Computed values

Crystal; Symmetry; Case; Functional; Remark; Ionization potential [eV]; experiment
CdSnO3; C2/m; (001) surface, 21.1 Å film; DFT (PBEsol); -; 7.0; -
wurtzite mercury telluride (10-10); P6_3mc, hexagonal; slab thickness = 8.0 Å; PBEsol+D3; -; 5.0; HgTe (F-43m): ionisation energy 5.5 eV (photoelectric threshold)
wurtzite mercury sulfide (10-10); -; slab thickness = 10.8 Å; WC; -; 5.5; HgS (phase not stated): ionisation energy 5.9 eV (photoelectric threshold)
BiSbI5Br; -; sheet; DFT (PBE); doubtful; 6.4; -
MnReS4; P-1, triclinic; sheet, 2-layer; DFT (PBE); doubtful; 5.7; -
In2SeS (1 0 0); Pmn2_1, orthorhombic; slab thickness = 8.2 Å; DFT (LDA); -; 5.8; -
Mg2SSe; P3m1; (11-20) surface, 6.2 Å film; DFT (PBEsol); -; 5.8; -
SnSi2Ge3 (11-20); P3m1, trigonal; 8.1-Å-thick slab passivated with hydrogen; WC; -; 4.5; -
3R-gallium selenide; -; sheet, 1L nanosheet; DFT (LDA); -; 6.0; GaSe (P-6m2): ionisation energy 5.4 eV (ultraviolet photoemission in ultrahigh vacuum)
In2TeS; -; sheet; RPBE; doubtful; 5.7; -
Hf3S4Se2; Cm, monoclinic; sheet, 1L nanosheet; PBE+D3(BJ); -; 5.9; -
chalcopyrite copper aluminum disulfide (1 1 0); -; slab thickness = 5.7 Å; DFT (PBE); -; 5.7; -
Al3P2As (1 0 0); I-4m2, tetragonal; slab thickness = 3.9 Å; vdW-DF-C09; -; 5.7; -
GaAl4Sb5; R3m; (11-20) surface, 4.3 Å film; PBE+D3(BJ); -; 5.1; -
SnGeSb4Te8; P2/m; sheet, 2 layers; HSE06@PBE; -; 4.7; -
ZnGeO2; -; sheet; DFT (PBE); doubtful; 4.9; -
Mg2ZnO3 (10-10); P-3m1, trigonal; slab thickness = 10.4 Å; DFT (PBEsol); -; 4.0; -
Si2CGe (11-20); P3m1, trigonal; slab thickness = 6.9 Å; DFT (PBE); -; 4.6; -
Bi2Te2Se; -; sheet; r2SCAN+D3(BJ); doubtful; 6.2; -
indium phosphide (InP); -; (110) film, thickness ~8 Å, Sb replacing the outermost P atoms; PBE+D3; -; 4.2; -
TiSiC2; R3m; (11-20) surface, 6.3 Å film; DFT (PBE); -; 3.9; -
AlBiO3 (11-20); R-3, rhombohedral; slab thickness = 10.1 Å; PBE+D3(BJ); -; 5.9; -
α-quartz beryllium fluoride (0001); P3_121, trigonal; slab thickness = 10.4 Å; PW91; -; 9.7; -
germanium dioxide (GeO2); I4_1/amd, tetragonal; (0 0 1) facet, slab thickness = 11.4 Å; LAK; -; 6.9; -